DFT results

[PET-OMat-S (machine-learned potential)] Ba2YCu3O8 (P4/mmm), (100) plane strained biaxially by +0.75%: average volume per atom = 12.9 Å^3/atom
[MACE-MPA-0 (machine-learned potential)] ordered Ta0.2Nb0.8P (R-3m), P = 12 GPa: average volume per atom = 14.4 Å^3/atom
[PBE] Zr5CuSb3 (P63/mcm): average volume per atom = 20.9 Å^3/atom
[MACE-MPA-0 (machine-learned potential)] B6NP3Sb2 (P3m1): average volume per atom = 12.8 Å^3/atom
[r2SCAN] PbSn3S4 (R-3m), at 4.5 GPa: average volume per atom = 23.3 Å^3/atom
[PBEsol] monoclinic hafnium oxide (P21/c), (001) plane strained biaxially by +0.75%: average volume per atom = 11.4 Å^3/atom [measured: unstrained HfO2 (P21/c): volume = 11.53 Å³/atom (diffraction)]
[r2SCAN] InGa2SbBi2 (P3m1), (0001) plane strained biaxially by +1.5%: average volume per atom = 33.8 Å^3/atom
[SevenNet-l3i5 (machine-learned potential)] BiPd (Cmc21), +1.6% biaxial strain in the (100) plane: average volume per atom = 22.1 Å^3/atom [measured: unstrained BiPd (Cmc21): volume = 20.90 Å³/atom (diffraction)]